DFT-r2SCAN run on oldhamite (CaS) finished: mean atomic volume = 23.1 Å^3/atom; vs observed: volume 23.03 Å³/atom (diffraction)
r2SCAN+rVV10 run on AgInS1.25Se0.75 in I-42d, random substitutional alloy finished: mean atomic volume = 25.4 Å^3/atom
DFT-r2SCAN run on BaAg1.5Mg0.5Ge2 in I4/mmm, random substitutional alloy finished: mean atomic volume = 23.4 Å^3/atom
DFT-r2SCAN run on Th3N4 in R-3m finished: mean atomic volume = 17.0 Å^3/atom; vs observed: volume 16.94 Å³/atom (diffraction)